DFT results

Crystal; Space group; Case; Functional; Remark; Result; experiment
In2Ga6As5Sb3; P3m1; -; r2SCAN meta-GGA; -; "lattice parameter a 4.188 Å; lattice constant c 27.88 Å"; -
A15 Nb3Rh; -; Ta_Nb, 1 in every 24 substituted; r2SCAN meta-GGA; -; "lattice parameter a 5.148 Å; average nearest-neighbor distance at the 14-coordinate dopant site 2.988 Å; volume change per atom -0.022 %"; -
Ca3MgN; Pm-3m; Fe substituting for Mg, 1 in 8; r2SCAN meta-GGA; -; "lattice parameter a 4.986 Å; average nearest-neighbor distance at the 12-coordinate dopant site 3.475 Å"; -
Ti5Ru4Ga; No. 123; -; r2SCAN meta-GGA; -; "lattice parameter a 3.085 Å; lattice constant c 15.36 Å"; -
Sb2AsS2; No. 12; Ir_Sb (5-fold site), 1 in every 12 substituted; r2SCAN+D3(BJ); -; "lattice parameter a 10.93 Å; lattice parameter b 3.901 Å; lattice constant c 12.45 Å; average nearest-neighbor distance at the 5-coordinate dopant site 2.350 Å; volume change per atom -1.603 %"; -
C40 tantalum disilicide; No. 181; -; r2SCAN meta-GGA; -; "lattice parameter a 4.783 Å; lattice constant c 6.556 Å"; a = 4.77, c = 6.55 Å
RhCo2Ni2Al5; P4/mmm; -; GGA-PBEsol; -; "lattice parameter a 2.864 Å; lattice constant c 14.45 Å; mass density 6.630 g/cm³; mean nearest-neighbor separation 2.475 Å; min. internuclear distance 2.454 Å"; -
alpha-UH2O4; -; Np_U, 1 in every 8 substituted; GGA-PBEsol; -; "lattice parameter a 4.178 Å; lattice parameter b 10.15 Å; lattice constant c 6.823 Å; average nearest-neighbor distance at the 2-coordinate dopant site 1.774 Å; volume change per atom -0.076 %"; -
double perovskite Ba2YSbO6; Fm-3m; -; GGA-PBEsol; -; lattice parameter a 8.398 Å; a = 8.403 Å
Zr4Co7Ge6; No. 229; Mn_Zr, 12.5% Mn substitution; r2SCAN meta-GGA; doubtful: the cells may be in different spin or electronic states, so their differences needn't come from the stated change; "lattice parameter a 7.848 Å; volume change per atom 0.844 %"; -
V2Co; No. 140; -; r2SCAN meta-GGA; -; "lattice parameter a 5.629 Å; lattice constant c 4.701 Å; mass density 7.171 g/cm³; mean nearest-neighbor separation 2.402 Å; average distance from V to its 15 nearest neighbors 2.769 Å"; -
Sc2Pt3IrGe4; No. 21; Sn_Ge (site 1 of 3), 1 in every 12 substituted; r2SCAN meta-GGA; -; "lattice parameter a 5.644 Å; lattice parameter b 5.653 Å; lattice constant c 10.99 Å; average nearest-neighbor distance at the 8-coordinate dopant site 2.760 Å; volume change per atom 1.332 %"; -
ordered Hf0.75Ti0.25Se2; No. 10; -; r2SCAN+D3(BJ); -; "lattice parameter a 8.886 Å; lattice parameter b 3.706 Å; lattice constant c 8.909 Å; β angle of the conventional unit cell 92.19 °"; -
L10 iron platinum; -; Ga_Fe, 1 in every 16 substituted; r2SCAN meta-GGA; -; "lattice parameter a 2.742 Å; lattice constant c 3.714 Å; average nearest-neighbor distance at the 12-coordinate dopant site 2.724 Å; volume change per atom 0.428 %"; -
fluorite-type PtSn2; -; Ta_Sn, 1 in every 16 substituted; r2SCAN meta-GGA; -; "lattice parameter a 6.463 Å; average nearest-neighbor distance at the 4-coordinate dopant site 2.639 Å; volume change per atom -0.815 %"; -
Mn2Cr3GaS8; No. 166; Fe_Mn, 1 in every 4 substituted; r2SCAN meta-GGA; -; "lattice parameter a 7.127 Å; lattice constant c 17.54 Å; average nearest-neighbor distance at the 4-coordinate dopant site 2.328 Å; volume change per atom -1.000 %"; -
BaTiN2; P4/nmm; -; r2SCAN meta-GGA; -; "lattice parameter a 3.985 Å; lattice constant c 8.040 Å"; -
Co3Ni3Cu; No. 160; -; GGA-PBEsol; -; "lattice parameter a 2.455 Å; lattice constant c 42.32 Å"; -
FeSi-type PtAl; -; Ta_Pt, 1 in every 32 substituted; r2SCAN meta-GGA; -; "lattice parameter a 4.894 Å; average nearest-neighbor distance at the 7-coordinate dopant site 2.775 Å; volume change per atom 0.910 %"; -
NbSi2C3; Cm; B substituting for C (next to 2 Nb and 2 Si), 1 in 15; r2SCAN meta-GGA; -; "lattice parameter a 5.512 Å; lattice parameter b 9.867 Å; lattice constant c 3.133 Å; average nearest-neighbor distance at the 4-coordinate dopant site 2.079 Å; volume change per atom 0.961 %"; -
InGa4Al2N7; No. 8; -; r2SCAN meta-GGA; -; "lattice parameter a 5.547 Å; lattice parameter b 3.203 Å; lattice constant c 18.53 Å"; -
CaPb2O2Cl2; -; sheet; HSE06 hybrid DFT; -; "lattice parameter a 3.860 Å; lattice parameter b 12.81 Å; vertical distance between the top and bottom atoms 3.757 Å"; -
Zr2SnPtSe8; No. 156; -; r2SCAN+D3(BJ); -; "lattice parameter a 3.774 Å; lattice constant c 23.95 Å"; -
aluminium; No. 139; substitutional vanadium, 1 in every 36 substituted; r2SCAN meta-GGA; -; "lattice parameter a 2.826 Å; lattice constant c 3.953 Å; average nearest-neighbor distance at the 12-coordinate dopant site 2.767 Å; volume change per atom -0.813 %"; -
RbSrCl3; Pnma; -; r2SCAN meta-GGA; -; "lattice parameter a 8.006 Å; lattice parameter b 10.97 Å; lattice constant c 7.639 Å; mass density 2.767 g/cm³; mean nearest-neighbor separation 2.961 Å; min. internuclear distance 2.874 Å"; -
rutile VO2; P42/mnm; Se substituting for O, 6.25% Se; r2SCAN meta-GGA; -; "lattice parameter a 4.860 Å; lattice constant c 2.863 Å; average nearest-neighbor distance at the 3-coordinate dopant site 2.448 Å; volume change per atom 13.93 %"; -
Sr2BN2F; No. 62; S_N (6-fold site), 1 in every 16 substituted; HSE06 hybrid DFT; -; "lattice parameter a 9.929 Å; lattice parameter b 3.938 Å; lattice constant c 10.36 Å; mean shortest interatomic distance from the doping site 1.907 Å; volume change per atom 2.764 %"; -
Sc2RhGa3; No. 194; -; r2SCAN meta-GGA; -; "lattice parameter a 5.255 Å; lattice constant c 8.341 Å"; -
PdTe2; P-3m1; I substituting for Te, 16.7% I; r2SCAN meta-GGA; -; "lattice parameter a 4.067 Å; lattice constant c 5.471 Å; average nearest-neighbor distance at the 3-coordinate dopant site 2.841 Å; volume change per atom 4.047 %"; -
ordered In0.375Ga0.625P0.875Sb0.125; No. 6; Al_In (site 2 of 3), 1 in every 6 substituted; r2SCAN meta-GGA; -; "lattice parameter a 6.961 Å; lattice parameter b 4.005 Å; lattice constant c 13.35 Å; average nearest-neighbor distance at the 4-coordinate dopant site 2.427 Å; volume change per atom -1.581 %"; -
Ti2TaAl9; No. 2; -; r2SCAN meta-GGA; -; "lattice parameter a 5.063 Å; lattice parameter b 5.408 Å; lattice constant c 7.407 Å"; -
LaB2C; No. 166; Y_La (3-fold site), 1 in every 6 substituted; r2SCAN meta-GGA; -; "lattice parameter a 6.695 Å; lattice constant c 11.76 Å; average nearest-neighbor distance at the 3-coordinate dopant site 2.486 Å; volume change per atom -2.215 %"; -